According to GGA-PBEsol, Fe2GeSi (space group P-6m2, No. 187) has a near-Fermi-level density of states (DOS, window half-width ≈ 0.4 eV) of 0.788 states/eV per atom, a spin polarization near the Fermi level of -57.99 % and a maximum atom-resolved spin moment of 1.213 Bohr magnetons.
At the LDA level, a nanosheet of MoSSe (space group P-3m1, No. 164) (2 layers) shows a conduction band minimum below the vacuum level of 3.98 eV.
At the SevenNet-l3i5 (machine-learned potential) level, L10 NiPt (space group P4/mmm, No. 123) shows a heat of formation of -0.11 eV/atom. As measured, Pt0.5Ni0.5 (alloy, Fm-3m) has a formation enthalpy of -0.09601 eV/atom (298 K, solid solution, from solid Pt and Ni).
At the SCAN level, SrCaSnPbO6 (space group I-4, No. 82) (remark: doubtful: it includes the strain energy of another functional's geometry) shows a mixing enthalpy with respect to I-42m SrCaSn2O6 and I-42m SrCaPb2O6 of 5.730 meV per atom.
At the GGA-PBEsol level, orthorhombic PdGe (100) (8.6 Å film) shows a ⟨d_NN⟩ of 2.483 angstrom, a film thickness t from the outermost nuclear positions of 7.697 angstrom and a separation of the closest pair of atoms of 2.447 angstrom.
At the LDA level, MgZnO2 (space group P4/mmm) shows a volume of 9.2 A^3/atom.
According to LDA, Si3Ge (space group P-4m2, No. 115) has a θ_D^el of 537.6 K.
At the r2SCAN+D3(BJ) level, L12 Au3Li (111) (11.5 Å film) (remark: doubtful: it includes the strain energy of another functional's geometry) shows a specific surface energy of 1.23 J/m2.
At the PET-OMat-S (machine-learned potential) level, ScNbSi2 (space group Pmn21, No. 31) shows a bulk modulus B of 135 GPa.
According to LDA, a nanosheet of GeSb2SeTe3 (space group R3m, No. 160) (2 layers) (remark: doubtful: the k-points may have missed a band edge, or a crossing of bands) has a conduction band minimum below the vacuum level of 3.82 eV.
According to revPBE, In-site Sn in 3R-CuInO2 (1 in 7) (remark: doubtful: it includes the strain energy of another functional's geometry) has an energy of substitution of 0.43 eV.
According to GGA-PBE, HfTiN (100) (space group Pmn21, No. 31) (4.7 Å film) has a near-Fermi-level density of states (DOS, window half-width ≈ 0.2 eV) of 1.017 states/eV per atom.
According to MACE-MPA-0 (machine-learned potential), Ga4ScAl3O12 (space group P1, No. 1) has a heat of formation of -2.63 eV/atom.
According to HSE06, CsGaS2-mC16 has a calculated VBM–CBM gap of 4.11 eV.
At the HSE06@PBE level, anatase HfO2 (001) (13.1 Å film) shows an ionization potential (IP) of 7.14 eV.
According to GGA-PBEsol, a neutral Nb antisite on the Ta site in TaNb2N3 (space group P-62m, No. 189) (36-atom cell) has an average nearest-neighbor outward relaxation at the defect site of 0.009 angstrom and a displacement d_max of the most displaced host atom of 0.009 angstrom.
According to PBE+D3, a sheet of Ge2AsP (space group Cm) (2 layers) (remark: doubtful) has a conduction band minimum below the vacuum level of 3.79 eV.
According to MACE-MPA-0 (machine-learned potential), Ag substituting for Zn in Mg3ZnS4 (space group Pm-3m) (1 in 4) has an energy of substitution of 1.14 eV.
At the LDA level, Ta3Ti (010) (space group Cmmm, No. 65) (7.0 Å film) shows a WF of 4.43 eV.
At the GGA-PBEsol level, a neutral Cd vacancy (site 3 of 5) in Cd5HgS6 (space group Cm, No. 8) (24-atom cell, from the pure elements) shows a ΔE_f of 3.83 eV.
According to Stillinger-Weber (force field), CdZnSeTe (space group P3m1, No. 156) has a volume of 27.8 A^3/atom.
According to GGA-PBEsol, NiAs-type CrTe (space group P63/mmc, No. 194) has a cell parameter a of 4.037 angstrom, a c-axis lattice parameter of 5.930 angstrom, a crystallographic density D_x of 7.126 g/cm^3, a ⟨d_NN⟩ of 2.762 angstrom and a separation of the closest pair of atoms of 2.762 angstrom. Measurements on it find a = 3.998, c = 6.254 Å (NiAs type).
At the GGA-PBEsol level, a neutral Sc vacancy in Cu2GaScO4 (space group P-3m1, No. 164) (32-atom cell) shows an average nearest-neighbor outward relaxation at the defect site of 0.151 angstrom and a displacement d_max of the most displaced host atom of 0.173 angstrom.
At the GGA-PBE level, TlAlPAs (space group Pm, No. 6) shows a heat of formation of -0.15 eV/atom.
At the GGA-PBE level, As-site P in LiAsF6 (space group R-3, No. 148) (1 in 4) shows a cell parameter a of 5.174 angstrom, a c-axis lattice parameter of 13.18 angstrom, an average distance from the dopant site to its 6 nearest neighbors of 1.635 angstrom and a lattice volume change on a per-atom basis of -1.808 %.
According to GGA-PBEsol, TaWMo (010) (space group Fmm2, No. 42) (11.3 Å film) has a near-Fermi-level density of states (DOS, window half-width ≈ 0.2 eV) of 0.736 states/eV per atom.
According to LDA, FeNiB2 (010) (space group Pmn21, No. 31) (15.3 Å film) (remark: doubtful: it includes the strain energy of another functional's geometry) has a specific surface energy of 3.00 J/m2.
According to rev-vdW-DF2, a nanosheet of skippenite (Bi2Se2Te) (1 layer) has an ionization potential (IP) of 6.22 eV.
According to PBE+D3(BJ), a neutral Bi vacancy (site 1 of 3) in BiTe (space group P-3m1) (36-atom cell, Te-rich) (remark: doubtful) has a ΔE_f of 1.58 eV.
According to PBEsol+D3(BJ), Mg2CdCl6 (space group P-31m, No. 162) has a heat of formation of -1.73 eV/atom.
According to HSEsol, a neutral S vacancy in a sheet of PdS2 (24-atom cell) has a calculated maximum bandgap in the neighbourhood of the Fermi energy of 1.436 eV and a calculated E_gap (HOMO-LUMO) of 1.436 eV.
At the GGA-PBEsol level, Ta2O5 (space group Cmmm) shows a volume of 13.8 A^3/atom. In the lab, Ta2O5 (Pmmm) shows a volume of 12.73 Å³/atom (diffraction).